DFT results

Crystal  Symmetry  System  Theory  Remark  Result  experimental value
FeTi  Cmmm  lattice parameters set to MnFe values  r2SCAN meta-GGA  doubtful: it relaxed to a cell whose proportions differ from the given one's by over 8%  wavenumber of the lowest-lying optical phonon at the Brillouin zone centre (negative if imaginary) 129.0 cm-1  -
HfMoSi  Ima2  -  HISS  -  density of electronic states g(E) within roughly 0.2 eV on either side of the Fermi level 0.356 states/eV per atom  -
ordered AlP₀.₈As₀.₂  I4̄m2  -  GFN1-xTB (tight binding)  without LO-TO splitting  highest Γ-point phonon frequency 424 cm-1  -
Cu₃LiTe₄Ti  P4̄3m  -  HISS  -  calculated energy band gap 2.03 eV  band gap = 1.34 eV (powder, diffuse reflectance)